First-principles data

Formula & Space group & Case & Method & Result & observed \\
\hline
MgAl₂PbO₆ & P4/mmm, no. 123 & under 1.5 GPa pressure & PBEsol & density of states N(E) averaged over approximately EF ± 0.2 eV 0.654 states/eV per atom & - \\
Ti₃NbN₄ & I4/mmm, no. 139 & biaxial ε∥ = +0.5%, (110) plane & PBEsol & calculated energy gap 0.00 eV & - \\
ZnTe & F4̄3m, no. 216 & - & PET-OMat-S+D3(BJ) (machine-learned potential) & average volume per atom 28.2 Å³ per atom & volume = 28.22 Å³/atom (diffraction) \\
ScIn₂GaO₆ & R3, no. 146 & biaxial ε∥ = +1.5%, (101̄0) plane & PBEsol & average volume per atom 11.9 Å³ per atom & - \\